Simulation summary

When Hf15Ge16Sb (Cm) is calculated with DFT (PBEsol), the bulk modulus is 132 GPa.

We ran r2SCAN meta-GGA on Cu2ZrSn (Fm-3m) and found that its bulk modulus is 129 GPa.

When ScO(OH) (Pnma) is measured, the bulk modulus is 101 GPa (powder, in situ X-ray diffraction to 4.12 GPa). We ran r2SCAN+rVV10 on α-scandium oxyhydroxide (Pnma) and found that its bulk modulus is 113 GPa.

We ran r2SCAN+rVV10 on La3Ni6Zn5 (Immm) and found that its bulk modulus is 96 GPa.

We ran r2SCAN+U on NaMnCrF6 (P321) and found that its bulk modulus is 59 GPa.

When W31Ag (Fm-3m) is calculated with r2SCAN meta-GGA, the bulk modulus is 313 GPa.

When Zr31TiN32 (Pm-3m) is calculated with DFT (PBEsol), the bulk modulus is 271 GPa.

When Pt7Ag4 (C2/m) is calculated with r2SCAN meta-GGA, the bulk modulus is 189 GPa.